Simulation summary

formula, symmetry, case, theory, remark, result, experiment
LaPtAl3, I4mm, -, r2SCAN meta-GGA, -, enthalpy of formation -0.93 eV/atom, -
Ga3AlO6, Cm, +0.5% biaxial strain in the (100) plane, GLLB-SC, doubtful, hole effective mass (harmonic mean over directions) 4.260 m0, -
KTlH4N2, Pm, -, DFT-LDA, -, mean atomic volume 12.3 Å^3/atom, -
orthorhombic Al1 As1 Ga1 Sb1, "Pmm2, #25", "+2% uniaxial strain along [100], other dimensions held", MACE-MPA-0 (machine-learned potential), -, strain energy per atom 3.341 meV/atom; uniaxial tensile stress (negative in compression) 1.978 GPa, -
orthorhombic Cd1 Mg2 Te5 Zn2, "Imm2, #44", +0.75% biaxial strain in the (010) plane, PET-MAD-S 1.6+D3(BJ) (machine-learned potential), -, strain energy per atom 0.795 meV/atom; average of the two in-plane principal stresses (tension taken as positive) 0.555 GPa, -
tetragonal Ge1 Si2, "I-4m2, #119", -, Tersoff (force field), without LO-TO splitting, highest Γ-point phonon frequency 514 cm⁻¹, -
B1 PbTe, -, +2% biaxial strain in the (001) plane, SevenNet-0 (machine-learned potential), -, mean atomic volume 36.7 Å^3/atom, unstrained PbTe (Fm-3m): volume = 29.18 Å³/atom (diffraction)
tetragonal Al3 Co1, "P4/mmm, #123", +0.8% biaxial strain in the (001) plane, PET-OMat-S (machine-learned potential), -, mean atomic volume 14.4 Å^3/atom, -
tetragonal Au1 Ge1 Sc1, "P42/mmc, #131", -, DFT (PBE), -, D_calc 8.045 g/cm³; average distance from each atom to its closest neighbor 2.785 angstrom, -
tetragonal S5 Ta1 V1, "I4mm, #107", at 1 GPa, DFT (PBEsol), -, lattice parameter along the a axis 6.241 angstrom; lattice parameter c 10.91 angstrom; D_calc 3.064 g/cm³; average distance from each atom to its closest neighbor 2.198 angstrom; d_min(V–first shell) 2.144 angstrom; distance from vanadium to the furthest atom in its first coordination sphere 2.215 angstrom, -
Ni3As, P63/mmc, -, revPBE, -, mean density of states in a window of roughly ±0.2 eV centred on EF 0.898 states/eV per atom, -
PtS, P42/mmc, "+1.5% biaxial strain in the (001) plane, other dimensions held", GFN1-xTB (tight binding), doubtful: it relaxed to a cell whose proportions differ from the given one's by over 8%, strain energy per atom 6.019 meV/atom; average of the two in-plane principal stresses (tension taken as positive) 3.337 GPa, -
W3Ta5, P2/m, -, DFT-LDA, -, calculated band gap Eg 0.00 eV, -
tetragonal Cu1 H2 N1, "I-4, #82", at 2 GPa, r2SCAN meta-GGA, -, hole effective mass (harmonic mean over directions) 2.640 m0, -
PrN, Fm-3m, -0.5% biaxial strain in the (001) plane, r2SCAN meta-GGA, -, mean atomic volume 16.2 Å^3/atom, unstrained PrN (Fm-3m): volume = 16.73 Å³/atom (diffraction)
rutile ZnF2, "P42/mnm, #136", +1.6% uniaxial strain along [100], MACE-MPA-0+D3(BJ) (machine-learned potential), -, strain energy per atom 0.573 meV/atom; uniaxial tensile stress (negative in compression) 0.958 GPa, -
trigonal C3 Ge1 Si4, "P3m1, #156", -, DFT-LDA, -, mean atomic volume 12.5 Å^3/atom, -
double perovskite LiLa2RuO6, -, -, DFT (PBE), -, "lattice parameter along the a axis 5.563 angstrom; lattice parameter b 5.781 angstrom; lattice parameter c 9.625 angstrom; D_calc 6.323 g/cm³; average distance from each atom to its closest neighbor 2.073 angstrom; ∠(a, c) of the conventional cell 125.2 deg", "a = 5.556, b = 5.598 Å (powder, 300 K, neutron diffraction, on the paper's own axes)"
rhombohedral Al2 Ga3 N5, "R3m, #160", -, HSE06 hybrid DFT, -, calculated band gap Eg 3.64 eV, "Al0.4Ga0.6N (alloy, wurtzite, P63mc): band gap = 4.22 eV (film, 295 K, optical transmission)"
trigonal K4 O12 V2 Zr3, "P-3m1, #164", -, PBE+U, -, mean atomic volume 14.1 Å^3/atom, -
monoclinic La2 O7 Si2, "P21/m, #11", -, r2SCAN meta-GGA, -, hole effective mass (harmonic mean over directions) 1.875 m0, -
trigonal Cd4 Hg2 Se5 Te1, "P3m1, #156", -, DFT-LDA, doubtful: it includes the strain energy of another functional's geometry, enthalpy of formation -0.32 eV/atom, -
hexagonal I2 Mo1 Sb2 W1, "P-6m2, #187", -, rev-vdW-DF2, -, mean atomic volume 24.4 Å^3/atom, -
monoclinic Mg1 O2 Zn1, "C2, #5", -, DFT (PBEsol), -, mean atomic volume 11.9 Å^3/atom, -